TM run on Mg4Mn4Si3Ge (I4mm, #107) (remark: not the ground state; doubtful: the cell isn't fully relaxed) finished: volume per atom = 15.3 Å³/atom
DFT-r2SCAN run on AgAlSeTe (Cc) finished: volume per atom = 27.6 Å³/atom
DFT-HSE06 run on NiBiTe (Pmn21, #31) finished: volume per atom = 22.9 Å³/atom
DFT-HSE06 run on MgLi2TiSe4 (I-4) finished: volume per atom = 24.8 Å³/atom
MS1 run on SbNO (P32) finished: volume per atom = 17.2 Å³/atom
optPBE-vdW run on Cd2Hg3Zn3Te8 (P3m1, #156) finished: volume per atom = 34.4 Å³/atom
DFT-r2SCAN run on CaPd2Sn (R-3m, #166), ε_[1-100] = +4.5%, uniaxial finished: volume per atom = 21.5 Å³/atom
MACE-MPA-0 (machine-learned potential) run on Ru2Rh3Al5 (P4/mmm, #123) finished: volume per atom = 13.5 Å³/atom
HISS run on Y6WO12 (R-3, #148) finished: volume per atom = 13.3 Å³/atom; vs measured: volume = 13.45 Å³/atom (diffraction)
B3LYP run on FeGa3 (P42/mnm, #136) finished: volume per atom = 16.2 Å³/atom; vs measured: volume = 16.12 Å³/atom (diffraction)
vdW-DF-cx run on MoRu2IrAl2 (I4mm, #107) finished: volume per atom = 13.8 Å³/atom
PET-OMat-S (machine-learned potential) run on Li2CdSnBr6 (R3, #146) finished: volume per atom = 28.5 Å³/atom
MACE-MPA-0+D3(BJ) (machine-learned potential) run on RbK2LaBr6 (R3), +0.5% biaxial strain in the (0001) plane finished: volume per atom = 41.0 Å³/atom
DFT-PBEsol run on Rh3Pd3Zn3InGa2 (Cmm2, #35) finished: volume per atom = 14.1 Å³/atom
DFT-PBEsol run on SrN3I (P21/m, #11) finished: volume per atom = 19.8 Å³/atom
DFT-PBEsol run on quartz-type AlAsO4, (0001)-plane biaxial strain: -0.75% finished: volume per atom = 13.7 Å³/atom; vs measured: unstrained AlAsO4 (P3121): volume = 13.68 Å³/atom (diffraction)
PBEsol+D3(BJ) run on Li4HgP2 (R-3m, #166) finished: volume per atom = 17.7 Å³/atom
DFT-r2SCAN run on TiAgGa2 (P4/mmm, #123) finished: volume per atom = 15.9 Å³/atom
BEEF-vdW run on NbPt3 (Pm-3m, #221), (001)-plane biaxial strain: +1% finished: volume per atom = 16.3 Å³/atom; vs measured: unstrained NbPt3 (P21/m): volume = 15.35 Å³/atom (diffraction)
PET-OMat-S (machine-learned potential) run on Li2Ni4As3P (Amm2, #38) finished: volume per atom = 14.9 Å³/atom
DFT-r2SCAN run on ZrCuSn (P63mc, #186) finished: volume per atom = 18.8 Å³/atom
DFT-HSE06 run on NaBiF4 (I41/amd, #141) finished: volume per atom = 14.4 Å³/atom
DFT-PBEsol run on Ag2HgGeSSe3 (Cm, #8), (001)-plane biaxial strain: +1% finished: volume per atom = 25.0 Å³/atom
DFT (LDA) run on AuIn2 (Fm-3m) finished: volume per atom = 22.5 Å³/atom; vs measured: volume = 22.91 Å³/atom (diffraction)
SevenNet-l3i5 (machine-learned potential) run on B2 YCd (Pm-3m) finished: volume per atom = 26.6 Å³/atom; vs measured: volume = 25.72 Å³/atom (diffraction)
PET-OMAD-S (machine-learned potential) run on BaMg2SbBi (P3m1, #156) finished: volume per atom = 32.5 Å³/atom
DFT-r2SCAN run on paramontroseite VO2 (Pnma), +1% biaxial strain in the (001) plane finished: volume per atom = 10.7 Å³/atom; vs measured: unstrained VO2 (Pnma): volume = 11.21 Å³/atom (diffraction)
DFT-r2SCAN run on MgHgZnS3 (P3m1, #156) finished: volume per atom = 22.6 Å³/atom
DFT-HSE06 run on WMoAl10 (P312) finished: volume per atom = 15.2 Å³/atom
PET-OMat-S (machine-learned potential) run on MnIrCoGe (F-43m, #216), P = 12 GPa finished: volume per atom = 12.6 Å³/atom
MACE-MPA-0 (machine-learned potential) run on ScAlO3 (P21/m, #11) finished: volume per atom = 12.2 Å³/atom; vs measured: ScAlO3 (Pnma): volume = 9.30 Å³/atom (293 K, diffraction)
PET-OMAD-S (machine-learned potential) run on BaSrTe2 (P4/mmm, #123), P = 1 GPa finished: volume per atom = 38.0 Å³/atom